Computed values

| crystal | symmetry | case | functional | remark | computed VBM–CBM gap [eV] | measured |
|---|---|---|---|---|---|---|
| monazite-type lead selenate | - | - | DFT-HSE06 | - | 4.98 | band gap 4.3 eV (powder, diffuse reflectance) |
| ordered Cd₀.₅Zn₀.₅Te | #122 | - | an optimally tuned hybrid with spin-orbit coupling | - | 1.98 | - |
| calcium orthostannate (Ca₂SnO₄) | #61 | - | DFT-HSE06 | - | 4.78 | Ca2SnO4 (Pbam): band gap 5.05 eV |
| K3NaSe2 | Ibam | - | r2SCAN+rVV10 | - | 2.52 | - |
| ordered Ba₀.₅Sr₀.₅O | #166 | start: r²SCAN | GW (G₀W₀@r2SCAN) | - | 4.63 | - |
| Mg₂Ge₃O₈ | #12 | - | TASK | - | 5.38 | - |
| perovskite strontium stannate | #62 | - | DFT-HSE06 | - | 3.53 | band gap 4.1 eV |
| MgZnS2 | P-4m2 | - | DFT-HSE06 | - | 3.86 | - |
| In₄Sb₂Se₉ | #11 | - | DD-RSH-CAM with spin-orbit coupling | - | 1.71 | - |
| Bi₄As₂Se₃ | #164 | - | DFT-HSE06 | without spin-orbit coupling | 0.61 | - |
| Ag₁₆Ga₈AlB₇Se₃₂ | #82 | - | DFT-HSE06 | - | 1.86 | - |
| PuAg₂ | #71 | - | DFT-r2SCAN | - | 0.00 | - |
| Gd7LuNb8O32 | C2 | - | DFT-HSE06 | - | 5.24 | - |
| marcasite-type ruthenium diphosphide | #58 | - | DFT-r2SCAN | - | 0.62 | band gap 1.0 eV (powder, 300 K, handbook value) |
| ScCd₈Ga₇P₈S₈ | #1 | - | r2SCANh | - | 2.48 | - |
| Y₁₇Bi₆InO₃₆ | #1 | - | r2SCANh | - | 3.65 | - |
| Li₅MgPb₃ | #193 | - | DFT-r2SCAN | - | 0.00 | - |
| Be16Ge8Si8P31N | P1 | - | r2SCANh | - | 1.63 | - |
| Ba₃Si₂As₄ | #15 | - | DFT-HSE06 | - | 1.35 | - |
| Pb₄Hf₃TeO₁₃ | #160 | - | DFT-HSE06 | - | 2.51 | - |
| erbium stannate pyrochlore | - | - | r2SCAN+rVV10 | 4f levels left out | 3.57 | - |
| Mn₈Fe₂₄Si₃₂C | #146 | no spin | DFT-r2SCAN | - | 0.00 | - |
| Li₃ZnGa₆ | #166 | - | r2SCAN+rVV10 | - | 0.00 | - |
| Hg₃Se₂S | #9 | - | r2SCAN+rVV10 | - | 0.00 | - |
| Ge₅Te₆ | #5 | - | DFT-HSE06 | - | 0.39 | - |
| RuGe53 | F-43m | - | DFT-HSE06 | - | 0.41 | - |
| AgZnInTe₃ | #122 | - | DFT-HSE06 | - | 1.23 | - |
| Cu₂CdSnTe₄ | #121 | - | HSE06 with spin-orbit coupling | - | 0.45 | - |
| Ag₂₄(NO₄)(PO₄)₇ | #197 | - | r2SCANh | - | 1.43 | - |
| Ba8W7N24S | P1 | - | DFT-HSE06 | - | 2.20 | - |
| Sr₃SbBO₃ | #194 | - | an optimally tuned hybrid with spin-orbit coupling | - | 3.49 | - |
| Hf3Nb2Ga3 | P63/mcm | - | DFT-r2SCAN | - | 0.00 | - |